First-principles data

Measurements on BN (hexagonal (layered), P63/mmc) find a smallest direct gap of 6.42 eV (film, 300 K, photocurrent excitation spectroscopy). At the PBE level, boron nitride (BN) (space group Fmm2, orthorhombic) ((010) biaxial strain, ε = -1.5%) shows a computed smallest direct gap of 4.610 eV.

At the MACE-MPA-0 (machine-learned potential) level, AuInPtSn (space group F-43m, cubic) shows an energy of formation of -0.16 eV per atom.

According to PBEsol, cubic Laves phase CaPd$_2$ (external pressure of 4 GPa) has a density of states within about 0.2 eV of the Fermi level of 0.567 states/eV per atom.

At the PBEsol level, Ba2ZrTiO6 (space group P4mm) (-1.5% biaxial strain in the (001) plane) shows a static permittivity of 40.3.

As measured, InTe (P63/mmc) has a band gap of 1.8 eV (film, 2 layers, scanning tunnelling spectroscopy). At the HSE06@PBE level, indium monotelluride (InTe) (space group P6$_3$/mmc, hexagonal) shows a computed band gap of 0.71 eV.

At the HSE06 level, BaSrHfTiO6 (space group F-43m) (at 5 GPa) shows a computed smallest direct gap of 4.097 eV.

According to PBE+D3(BJ), Au$_2$In$_3$Sn (space group R3m, rhombohedral) (remark: doubtful: it includes the strain energy of another functional's geometry) has an energy of formation of -0.18 eV per atom.

At the PBEsol level, TiCoCu$_2$ (space group P4mm, tetragonal) ((001)-plane biaxial strain: +1.5%, cell clamped out of plane) shows a computed band gap of 0.00 eV.

According to GFN1-xTB (tight binding), WMo$_3$S$_8$ (space group P-6m2, hexagonal) (remark: doubtful: it relaxed to a cell whose proportions differ from the given one's by over 8%) has a volume of 17.6 Å³ per atom.

At the WC level, Ni$_2$AuSn (space group F-43m, cubic) shows a volume of 14.7 Å³ per atom.

At the PBEsol level, a freestanding sheet of tungsten disulfide (WS$_2$) shows an ionization potential of 5.71 eV.

According to RPBE, HfZr2N3 (space group P-6m2) (-0.5% biaxial strain in the (0001) plane) has a density of states within about 0.4 eV of the Fermi level of 0.259 states/eV per atom.